Computed values

Crystal & Space group & Case & Method & Average volume per atom [Å3/atom] & experiment \\
\hline
orthorhombic barium strontium titanium oxide (BaSrTi2O6) & Pmma, No. 51 & 2/2 superlattice & rigid-ion Morse (force field) & 12.4 & - \\
hexagonal zirconium titanium nitride (ZrTiN2) & P-6m2, No. 187 & 1/1 superlattice & PET-OMat-S (machine-learned potential) & 10.9 & - \\
rhombohedral CdZnTeSe & R3m, No. 160 & - & SevenNet-l3i5+D3(BJ) (machine-learned potential) & 28.4 & - \\
orthorhombic Li2AgAuPd2O4 & Pmm2, No. 25 & 2/2 superlattice & DFT (PBE) & 12.9 & - \\
PtAu & P4/mmm & 1 + 1 superlattice & DFT (PBE) & 16.7 & - \\
La4SbBi3 & Pm-3m & - & DFT (PBE) & 36.4 & - \\
orthorhombic TiW2 intermetallic & Fmmm, No. 69 & - & DFT (PBEsol) & 15.7 & - \\
trigonal WMoS2Te2 & P3m1, No. 156 & - & PET-MAD-S 1.6+D3(BJ) (machine-learned potential) & 21.1 & - \\
monoclinic GeCAs2O & Cc, No. 9 & - & DFT (PBEsol) & 16.3 & - \\
rhombohedral PbSnSTe & R3m, No. 160 & - & PET-MAD-S 1.6 (machine-learned potential) & 29.8 & - \\
trigonal TiSnS2Se2 & P3m1, No. 156 & - & PBE+D3(BJ) & 21.8 & - \\
orthorhombic PtNiZn2 intermetallic & Pmmm, No. 47 & - & MACE-MPA-0 (machine-learned potential) & 13.5 & - \\
orthorhombic tantalum niobium chromium phosphide (Ta2NbCrP4) & Pmm2, No. 25 & 1/1 superlattice & DFT (PBE) & 15.1 & - \\
TaAsP & P2/c & 2 + 2 superlattice & DFT (PBE) & 17.2 & - \\
tetragonal Rb2Li2SeS & P4mm, No. 99 & 1/1 superlattice & r2SCAN meta-GGA & 25.0 & - \\
1T-HfSe2 & P-3m1, No. 164 & - & DFT-LDA & 23.3 & - \\
tetragonal GeO2 & - & - & PET-OMat-S (machine-learned potential) & 9.8 & volume 9.21 Å³/atom (diffraction) \\
orthorhombic copper cobalt germanide (CuCo2Ge2) & Pmma, No. 51 & - & r2SCAN meta-GGA & 12.6 & - \\
trigonal cadmium mercury zinc telluride (CdHgZn2Te4) & P3m1, No. 156 & 2/2 superlattice & DFT-LDA & 30.4 & - \\
rhombohedral scandium indium gallium nitride (ScIn2GaN4) & R-3m, No. 166 & - & DFT (PBEsol) & 11.4 & - \\
ferroelectric LiNbO3 & R3c & - & DFT (PBEsol) & 10.5 & volume 10.63 Å³/atom (293 K, diffraction) \\
Pt & - & - & revPBE & 15.8 & volume 15.09 Å³/atom (diffraction) \\
tetragonal lithium silver bismuth antimonide (Li4Ag2BiSb) & P-4m2, No. 115 & 2/2 superlattice & r2SCAN meta-GGA & 18.8 & - \\
Mo2NiAg & Pmm2 & - & DFT (PBEsol) & 14.4 & - \\